Calculated properties

We ran r²SCAN+rVV10 on Bi₃GeS₆ (Cmc2₁) and found that its V/N is 25.1 Å3/atom. We ran DFT-r2SCAN on Y4Ag3In (R-3m) and found that its V/N is 24.6 Å3/atom. We ran DFT-r2SCAN on NdNi2Sb2 (P4/nmm) and found that its V/N is 19.8 Å3/atom. We ran DFT-r2SCAN on BaSr₂O₃ (barium strontium oxide) (Immm) and found that its V/N is 18.5 Å3/atom. When B2 MgAg (Pm-3m) is calculated with DFT-r2SCAN, the V/N is 18.0 Å3/atom. In experiments on it, the volume is 17.64 Å³/atom (diffraction). When CsGaS₃ (cesium gallium sulfide) (P2₁/c) is calculated with DFT-r2SCAN, the V/N is 29.8 Å3/atom. We ran DFT-HSE06 on Mg3WO6 (R-3) and found that its V/N is 10.9 Å3/atom. When SrZnSb₂ (strontium zinc antimonide) (Pnma) is calculated with DFT-r2SCAN, the V/N is 28.2 Å3/atom. Experiment gives SrZnSb2 (Pnma) a volume of 28.08 Å³/atom (diffraction). We ran DFT-r2SCAN on ilmenite-type LiNbO₃ and found that its V/N is 11.1 Å3/atom. Experiment gives LiNbO3 (R-3) a volume of 11.26 Å³/atom (diffraction). When Ra5Ga6O14 (Cmc21) is calculated with DFT-HSE06, the V/N is 17.1 Å3/atom. When intermetallic MnNi₅ (Cmmm) is calculated with DFT-r2SCAN, the V/N is 11.0 Å3/atom. When CrTiVTe₄ (chromium titanium vanadium telluride) (Cm) is calculated with DFT-r2SCAN, the V/N is 25.3 Å3/atom. We ran r²SCAN+rVV10 on intermetallic LiSr₄In₃ (R-3m) and found that its V/N is 33.4 Å3/atom. We ran r²SCAN+rVV10 on Cu₂ZnSiSeS₃ (Cm) and found that its V/N is 18.4 Å3/atom. When LaNi₂GeAs (P4/nmm) is calculated with DFT-r2SCAN, the V/N is 16.9 Å3/atom. We ran r²SCAN+rVV10 on CaAg₂GeSe₄ (I222) and found that its V/N is 24.4 Å3/atom.